Calculated properties

We ran PBE on a sheet of Hf2ZrS6 (P-31m) (1 layer) and found that its EA is 5.24 eV.

When a Re-for-Ta substitution (Re_Ta) in MoS4Ta (P-3m1, #164) (site fraction 1/6) is calculated with PBE+D3(BJ), the cell length a is 3.208 Å, the lattice parameter c is 24.01 Å, the mean distance between the dopant and its 6 nearest neighbours is 2.397 Å and the ΔV_atom/V_atom is -1.336 %.

When Cu2ClBr (Pmc21) is calculated with SevenNet-0 (machine-learned potential), the lowest q = 0 optical phonon frequency ν_opt (minus sign if imaginary) is 37.28 cm-1.

When Nb2O15Sr5Ta2 (P-3m1, #164) is calculated with SevenNet-l3i5+D3(BJ) (machine-learned potential), the B0 is 125 GPa.

When a neutral Pt-on-Sn antisite (site 2 of 2) in Sn3PtSe8 (P-3m1) (36-atom cell) is calculated with LDA (remark: doubtful), the total magnetic moment per cell is 0.000 μ_B.

We ran r²SCAN on a Fe-for-Nb substitution (Fe_Nb) in D0a NbNi3 (site fraction 1/8) and found that its DOS near EF (about ±0.4 eV) is 0.655 states/eV per atom, its spin polarization near EF is -6.01 %, its total magnetic moment per cell is 4.368 μ_B and its maximum local spin moment is 3.227 μ_B.

When ordered MgSi0.5Ge0.5O3 (Cm, #8) is calculated with LDA, the alloy formation enthalpy from the C2/m parent compounds MgSiO3 and MgGeO3 is 14.68 meV/atom.

We ran HSE06 on ordered Ge0.25Si0.75 (R3m, #160) and found that its computed bandgap is 1.09 eV.

We ran MACE-MPA-0 (machine-learned potential) on titanium aluminide (TiAl) (Pmmm, #47) and found that its formation energy is -0.20 eV per atom. As measured, TiAl (P4/mmm) has a formation enthalpy of -72.7 kJ/mol.

We ran HSEsol on a (110)-oriented surface of chalcopyrite-type zinc tin antimonide (4.4 Å thick) and found that its computed lowest direct band-gap energy E_dir is 1.355 eV. Measurements on bulk ZnSnSb2 (chalcopyrite, I-42d) find a band gap of 0.4 eV.

When a Cd-for-Ga substitution (Cd_Ga) in Al2GaN3 (P3m1, #156) (site fraction 1/4) is calculated with PBEsol0, the computed widest DOS gap near the Fermi level EF is 2.470 eV, the computed occupied-unoccupied gap is 0.000 eV and the maximum local spin moment is 0.250 μ_B. In experiments on Al2GaN3 (alloy, P63mc), the band gap is 4.87 eV (film, optical transmittance and reflectance).

We ran PBE on a Ta-for-Re substitution (Ta_Re) in cubic rhenium trioxide (doped with 12.5% tantalum) and found that its DOS near EF (about ±0.4 eV) is 0.237 states/eV per atom.

When a (001)-oriented surface of Pd2Pt3 (C2/m, #12) (13.1 Å thick) is calculated with MACE-MPA-0 (machine-learned potential), the surface energy γ is 1.92 J m-2.

We ran r²SCAN on a (110)-oriented surface of NaCl-type lanthanum antimonide (11.4 Å thick) (remark: doubtful: it includes the strain energy of another functional's geometry) and found that its surface energy γ is 1.04 J m-2.

When an ultrathin sheet of tungsten ditelluride (WTe2) is calculated with PBEsol, the nearest-neighbor distance averaged over all atoms is 2.741 Å, the z_max − z_min of the atomic positions is 4.194 Å and the average bond length from W to its 8 closest atoms is 2.776 Å.

When a sheet of W2S3Se (Pm) (2 layers) is calculated with LDA (remark: doubtful), the E_vac − E_VBM is 5.24 eV.